compound, symmetry, case, measured, functional, remark, result
Li3 Nb1 O4, "I4/mmm, no. 139", -, -, r²SCAN, -, unit cell dimension a 4.106 Å; lattice parameter c 8.455 Å; D_calc 4.142 g cm⁻³; mean nearest-neighbour distance 2.002 Å; shortest O–X distance (X in the first shell) 1.910 Å; longest O–neighbour distance in the first coordination sphere 2.317 Å
Ba2 Bi1 O6 Sc1, "Fm-3m, no. 225", -, -, r²SCAN, -, unit cell dimension a 8.383 Å; D_calc 7.042 g cm⁻³; mean nearest-neighbour distance 2.269 Å
Be2 Cu1, "Fd-3m, no. 227", -, a = 5.95 Å (Cu2Mg type (C15)), r²SCAN, -, unit cell dimension a 5.962 Å; D_calc 5.113 g cm⁻³; mean nearest-neighbour distance 2.229 Å
EuAgSeF, P4/nmm, -, "a = 4.154 Å (powder, Rietveld refinement)", PBEsol, -, unit cell dimension a 4.062 Å; lattice parameter c 9.108 Å; D_calc 7.907 g cm⁻³; mean nearest-neighbour distance 2.619 Å
Mg2 Si2 Y1, "P4/mmm, no. 123", -, -, r²SCAN, -, unit cell dimension a 4.175 Å; lattice parameter c 5.783 Å; D_calc 3.191 g cm⁻³; mean nearest-neighbour distance 2.635 Å; average nearest-neighbor distance around Mg (CN = 8) 2.838 Å
I6 K2 Tl1 Y1, "R3, no. 146", -, -, r²SCAN, -, unit cell dimension a 8.613 Å; lattice parameter c 22.19 Å; D_calc 3.959 g cm⁻³; mean nearest-neighbour distance 3.178 Å
ordered ZnS₀.₅Te₀.₅, "P3m1, no. 156", [11-20] axis strained uniaxially by +2%, -, HSE06, -, unit cell dimension a 4.097 Å; lattice parameter c 13.34 Å; D_calc 4.909 g cm⁻³; mean nearest-neighbour distance 2.449 Å; shortest Te–X distance (X in the first shell) 2.587 Å; longest Te–neighbour distance in the first coordination sphere 2.656 Å
TiCo4Pt, F-43m, -, -, r²SCAN, doubtful, unit cell dimension a 6.665 Å; D_calc 10.74 g cm⁻³; mean nearest-neighbour distance 2.487 Å